First-principles data

Formula & Space group & Case & Theory & Calculated band gap [eV] & measured \\
\hline
vacancy-ordered double perovskite rubidium hexachlorotellurate & Fm$\bar{3}$m & -3.6% biaxial (001) strain at constant perpendicular cell length & PBE & 2.49 & unstrained Rb2TeCl6 (Fm-3m): optical gap = 2.38 eV (300 K, diffuse reflectance) \\